{"formula": "InMn2AlSn2", "sg": "P4mm, tetragonal", "case": "spin-polarized, FM", "xc": "PBE", "magnetic moment per atom [μ_B/atom]": 0.91}
{"formula": "Ta4Mn2B", "sg": "Fd-3m, cubic", "xc": "PBE", "magnetic moment per atom [μ_B/atom]": 0.11}
{"formula": "ZrVS4", "sg": "P-6m2, hexagonal", "case": "(0001) biaxial strain, ε = -1%", "xc": "PBE", "magnetic moment per atom [μ_B/atom]": 0.13}
{"formula": "FePtPd2", "sg": "Fm-3m, cubic", "case": "at 8 GPa", "xc": "PBE", "magnetic moment per atom [μ_B/atom]": 0.97}
{"formula": "PFeNi2O6", "sg": "R3, rhombohedral", "xc": "r2SCAN", "magnetic moment per atom [μ_B/atom]": 0.50}
{"formula": "Ni3Fe", "sg": "R-3m", "case": "+3% biaxial strain in the (0001) plane", "xc": "PBEsol", "magnetic moment per atom [μ_B/atom]": 1.11, "experimental value": "unstrained Ni3Fe (Cu3Au type, Pm-3m): saturation moment per atom 1.2 μB (0 K, ordered state)"}
{"formula": "Mn5FeGa2O12", "sg": "Cm, monoclinic", "xc": "r2SCAN", "magnetic moment per atom [μ_B/atom]": 1.15}
{"formula": "TiVS2Se2", "case": "isolated sheet", "xc": "PBEsol", "remark": "doubtful", "magnetic moment per atom [μ_B/atom]": 0.04}
{"formula": "TiMoS2Te2", "sg": "P-6m2, hexagonal", "case": "(0001) biaxial strain, ε∥ = +1.5%, ε⊥ = 0", "xc": "LDA", "magnetic moment per atom [μ_B/atom]": 0.00}
{"formula": "AgMnW2O8", "sg": "C2/c", "xc": "r2SCAN", "magnetic moment per atom [μ_B/atom]": 0.33}
{"formula": "NaCrSe2", "sg": "R-3m, rhombohedral", "case": "-1.5% uniaxial deformation along [1-100]", "xc": "LDA", "magnetic moment per atom [μ_B/atom]": 0.75, "experimental value": "unstrained NaCrSe2 (R-3m): saturation moment per atom 0.75 μB (single crystal, in a saturating field, 2 K, SQUID magnetometry)"}
{"formula": "EuGaO3", "sg": "C2/m", "case": "+1.6% uniaxial strain along [100], other dimensions held", "xc": "PBEsol", "magnetic moment per atom [μ_B/atom]": 1.20}
{"formula": "NaRuO2", "sg": "R-3m", "case": "-3% uniaxial strain along [0001]", "xc": "RPBE", "magnetic moment per atom [μ_B/atom]": 0.25}
{"formula": "PbVO3", "sg": "P4mm", "case": "+0.75% biaxial strain in the (001) plane", "xc": "r2SCAN", "magnetic moment per atom [μ_B/atom]": 0.00}
{"formula": "Cs4CaMn3F12", "sg": "R-3m, rhombohedral", "xc": "PBE+U", "magnetic moment per atom [μ_B/atom]": 0.25}
{"formula": "Cr2AlNbSe6", "sg": "R3, rhombohedral", "xc": "PBEsol", "magnetic moment per atom [μ_B/atom]": 0.40}
{"formula": "Rb2EuTl7", "sg": "Cmcm", "xc": "PBE+U", "magnetic moment per atom [μ_B/atom]": 0.71}
{"formula": "Fe3Pt2Pd3Ag4", "sg": "P2/m, monoclinic", "xc": "r2SCAN", "remark": "not the ground state", "magnetic moment per atom [μ_B/atom]": 0.98}
{"formula": "FeCo3", "sg": "P4/mmm, tetragonal", "xc": "SCAN", "magnetic moment per atom [μ_B/atom]": 2.01}
{"formula": "La3MnSnO8", "sg": "Cmcm, orthorhombic", "xc": "r2SCAN", "magnetic moment per atom [μ_B/atom]": 0.15}
{"formula": "CoPdNi2", "sg": "Pmm2", "case": "+2.4% biaxial strain in the (010) plane, other dimensions held", "xc": "PBE", "magnetic moment per atom [μ_B/atom]": 0.90}
{"formula": "TiV2NbO8", "sg": "Pm, monoclinic", "case": "(010) biaxial strain, ε = +2%", "xc": "PBEsol", "magnetic moment per atom [μ_B/atom]": 0.25}
{"formula": "TiMnMoO7", "sg": "P-1", "xc": "r2SCAN", "magnetic moment per atom [μ_B/atom]": 0.30}
{"formula": "TiCoGe", "sg": "P-62m", "xc": "PBE", "magnetic moment per atom [μ_B/atom]": 0.09}